Simulation summary

- CuCo₂CrO₄ (space group C2/m): PET-OMat-S (machine-learned potential) Voigt–Reuss–Hill shear modulus 47.03 GPa, VRH-averaged elastic modulus E 128.2 GPa, Poisson's ratio (Hill) 0.363, isotropic aggregate V_P 6.116 km/s, transverse elastic wave velocity in the polycrystal 2.834 km/s, Debye temperature (elastic) 433.4 K
- ZrReS₂Te₂ (space group P6̄m2), at 2 GPa: r2SCAN+D3(BJ) density of states within about 0.2 eV of the Fermi energy 0.886 states/eV per atom
- CsGeI₃ (space group P4/mbm): HSE06@PBE (remark: doubtful: differences from other cells or methods may come from unequal k-meshes, smearings or other settings) calculated lowest direct bandgap 1.010 eV [lab value: CsGeI3 (R3m): band gap = 1.6 eV]
- Ti₂NbWCo₈ (space group Pmm2): GGA-PBEsol length of lattice vector a 4.642 Å, cell parameter along the b axis 4.642 Å, unit-cell parameter c 6.571 Å, volumetric mass density 9.897 g/cm³, mean distance to the closest neighbouring atom 2.435 Å, shortest W–X distance (X in the first shell) 2.680 Å
- ordered Cd₀.₅Zn₀.₅Te (space group P4̄m2), -1.5% [100] uniaxial strain: HSE06@PBE calculated energy band gap 1.64 eV
- cubic CaZrO3 (space group Pm-3m), at 4.5 GPa: GGA-PBEsol softest optical mode frequency at q = 0 (negative if unstable) -185.7 1/cm
- ordered Hf₀.₅Zr₀.₂₅Ti₀.₂₅Se₂ (space group P4̄2m): GGA-PBEsol (remark: doubtful: the gap is so narrow that the bands may be inverted) harmonic mean of the directional hole effective masses 0.145 m0
- GeSc₂Se₂Te₂ (space group I4̄m2): TASK electron effective mass 0.52 m0